| Compound | Symmetry | Case | Theory | Volume [Å³ per atom] | experimental value |
|---|---|---|---|---|---|
| In2Al3P5 | Cmc21 | - | r2SCAN | 22.4 | - |
| CoBe2 | Cmmm | - | r2SCAN | 8.4 | - |
| CsCuThSe3 | Cmcm | - | HSE06 | 31.3 | - |
| In2GeS4 | C2/m | - | r2SCANh | 22.2 | - |
| TmPt9Sb2 | P-3m1 | - | r2SCAN | 16.6 | - |
| AgCu3Ti4O12 | Im-3 | - | r2SCAN | 10.0 | - |
| Ca2Sb2O5 | P21/m | - | r2SCAN | 16.3 | - |
| Hf3TiPoTe | P4mm | - | r2SCAN+D4 | 24.8 | - |
| KCu2PaSe4 | Cm | - | r2SCAN | 27.7 | - |
| La16AgNi7O32 | P-1 | - | r2SCAN+U | 13.9 | - |
| spinel nickel orthogermanate | - | - | r2SCAN+U | 10.0 | - |
| TaSiAs | P4/nmm | - | vdW-DF-cx | 15.9 | volume 16.03 Å³/atom (diffraction) |
| SrEuCu4O8 | I-4m2 | - | HSE06 | 13.2 | - |
| Ac4AsP3 | Pm-3m | - | r2SCAN+rVV10 | 31.6 | - |
| Cu2Si | Immm | - | r2SCAN | 11.9 | - |
| Be2Zn | Fd-3m | - | r2SCAN | 9.8 | - |
| Cu3PS4 (copper(I) tetrathiophosphate) | P-43m | - | r2SCAN | 17.2 | Cu3PS4 (Pmn21): volume 17.52 Å³/atom (diffraction) |
| RbMg6AlGe3O13(OH)F | P-1 | - | r2SCAN | 12.2 | - |
| Ni3Te | P63/mmc | - | r2SCAN+rVV10 | 12.7 | - |
| Ni4Zn3Sn | C2/m | - | r2SCAN | 12.6 | - |
| Zn2Sn5P8 | P-42m | - | r2SCAN | 23.9 | - |
| double perovskite strontium yttrium ruthenate | - | - | r2SCAN | 13.7 | - |
| Rb15In7Ir8O30 | C2/m | - | r2SCAN | 14.6 | - |
| Ni3GaSi5 | P3m1 | - | r2SCAN | 13.2 | - |
| PtSb2(PO4)2(P2O7)2 | R-3 | - | r2SCAN+rVV10 | 12.6 | - |
| BaTiN2 | P4/nmm | - | r2SCAN | 16.0 | - |
| LiTaO2 | P-6m2 | - | r2SCAN | 9.6 | - |
| Mo2Pt | P-1 | ISPIN = 1 | r2SCAN | 15.6 | - |
| RuVO2F6 | P1 | - | r2SCAN+rVV10 | 12.1 | - |
| zinc aluminate spinel | Fd-3m | - | r2SCAN | 9.4 | volume 9.44 Å³/atom (diffraction) |
| Zr3Nb2MnGe3 | Pmmn | - | r2SCAN | 18.2 | - |
| CsNiV3O9 | P-6c2 | - | PBEsol | 15.9 | - |